At the BEEF-vdW against the same mixture level, CsRh4Zn2P2 [P4/mmm] (compare: mixture) shows an energy in BEEF-vdW above the mixture of its competing phases of 30 meV per atom.
According to DFT-r2SCAN, KTa(PO4)2 [P-3] has a bulk modulus of 19 GPa.
At the DFT-r2SCAN level, TlSbSe2 [C2/m] shows a volume of 29.1 Å³/atom. Experimentally, TlSbSe2 (Cmmm) has a volume of 28.21 Å³/atom (diffraction).
According to DFT-r2SCAN, LaAuZn4Si2 [P4/mmm] has a net magnetic moment of 0.00 μB/atom.